Q: What does DFT-HSE06 give for Ba₂AuO₂I (R-3m, rhombohedral)?
A: The computed largest energy gap near the Fermi level is 3.417 eV and the computed highest occupied to lowest unoccupied eigenvalue gap is 3.417 eV.

Q: What does GW (G₀W₀@r2SCAN) give for Os_Ru in FeSi-type RuSi (1 of 16 replaced)?
A: The computed largest energy gap near the Fermi level is 0.423 eV and the computed highest occupied to lowest unoccupied eigenvalue gap is 0.423 eV.
In the lab, undoped RuSi (P213) shows a band gap of 0.31 eV (activated resistivity).

Q: What does WC give for a neutral Rb interstitial in RbLaSiC4N8 (I-4) (30-atom cell)?
A: The computed largest energy gap near the Fermi level is 3.900 eV and the computed highest occupied to lowest unoccupied eigenvalue gap is 0.000 eV.

Q: What does EV93 give for B substituting for C in TiC2O6 (P21/c) (25% B)?
A: The computed largest energy gap near the Fermi level is 1.977 eV and the computed highest occupied to lowest unoccupied eigenvalue gap is 0.513 eV.